Calculated properties

compound; symmetry; functional; remark; result; measured
pyrope garnet Mg3Al2Si3O12; -; r²SCANh; the highest polar mode's; zone-center TO phonon frequency 990 1/cm; -
hcp Cd; -; revTPSS; -; "C33 62.2 GPa; C44 22.4 GPa; C66 42.9 GPa"; C33 = 50.85 GPa (hexagonal, single crystal, 300 K), C44 = 18.5 GPa (hcp, single crystal), C66 = 36.5 GPa (hexagonal, single crystal)
CaPtO3; Cmcm; optB88-vdW; -; formation energy from the elements -1.86 eV per atom; -
cubic KTaO3; -; revTPSS; -; atomic volume 12.8 Å³/atom; volume = 12.69 Å³/atom (298 K, diffraction)